Calculated properties

We ran r2SCAN meta-GGA on the (11-20) surface of RbMgRhCl6 (P312) (12.5 Å film) and found that its valence band maximum below the vacuum level is 6.93 eV.
We ran r2SCAN+D3(BJ) on an Y_Hf center in monoclinic Hf₂Se₄Te₂Ti (C2/m) (1/6 substitution) and found that its substitution energy E_sub is -0.52 eV.
When the (11-20) surface of La2YSc (R3m) (7.0 Å film) is calculated with BLYP, the density of states within about 0.2 eV of the Fermi energy is 1.725 states/eV per atom.
When the (010) facet of orthorhombic Au₃La₃Pd₂ (Cmcm) (10.5 Å thick film) is calculated with HISS, the WF is 2.84 eV.
We ran DFT-LDA on tetragonal AuGaTe₂ (I4̄2d) and found that its mean atomic volume is 29.5 Å³ per atom.
When the (100) facet of monoclinic Ca₂Ga₃Ni₂ (C2/m) (13.4 Å thick film) is calculated with MACE-MPA-0 (machine-learned potential), the surface energy σ is 0.85 J m⁻².
We ran DFT (PBEsol) on tetragonal As₅Ga₈N₃ (I4/mmm) (remark: doubtful: the cell and its end members may not have kept one structure) and found that its enthalpy of mixing ΔH_mix from the Fm3̄m end members GaN and GaAs is 400.4 meV per atom.
We ran PET-MAD-S 1.6 (machine-learned potential) on tetragonal AlNb₂Ta (P4/mmm) and found that its shear modulus (VRH average) is 54.56 GPa, its modulus of elasticity (Hill average) is 145.9 GPa, its elastic tensor component C11 is 185.7 GPa, its elastic tensor component C12 is 132.8 GPa, its elastic tensor component C13 is 120.3 GPa and its elastic tensor component C33 is 229.0 GPa.
When Te substituting for S in NaHS (R3m) (1 in 12) is calculated with mBEEF (remark: doubtful: it includes the strain energy of another functional's geometry), the substitution energy E_sub is 1.27 eV.
When Sr2MnGe2O7 (P-421m) is calculated with AM05, the highest spin moment of any atom is 4.447 μ_B. When Sr2MnGe2O7 (P-421m) is measured, the ordered moment is 3.99 μB (for Mn, 2.5 K, neutron powder diffraction).
We ran SOGGA on orthorhombic BiCu₃Se₄ (Pmn2₁) and found that its density of states within about 0.4 eV of the Fermi energy is 0.628 states/eV per atom.
When a Cu_Pt center in cubic Ag₃Pt (Pm3̄m) (1/8 substitution) is calculated with r2SCAN meta-GGA, the unit-cell edge length a is 4.045 Å, the avg. dopant–NN distance (12 neighbors) is 2.837 Å and the ΔV/V (per-atom volumes) is -0.500 %.
When the (110) facet of tetragonal AgPt₄ (I4/m) (13.3 Å thick film) is calculated with r2SCAN+rVV10, the WF is 5.39 eV.
When a (010) film of Sc2ZrNiAu2Al3 (about 12 Å thick ({10-10} on the underlying hexagonal axes), with Cu for the outermost Au) is calculated with HSE06 hybrid DFT, the WF is 3.70 eV.
We ran DFT (PBEsol) on a (100) film of SrIrNiSb2 (about 11 Å thick (on the ordered crystal's own axes), with Co for the outermost Ir) and found that its density of states within about 0.2 eV of the Fermi energy is 0.740 states/eV per atom, its spin polarisation of the electronic states near the Fermi level is -13.53 % and its highest spin moment of any atom is 0.610 μ_B.
We ran WC on the (110) facet of tetragonal As₃Sc₂Ti (I4/mmm) (8.0 Å thick film) and found that its computed band gap Eg is 0.00 eV.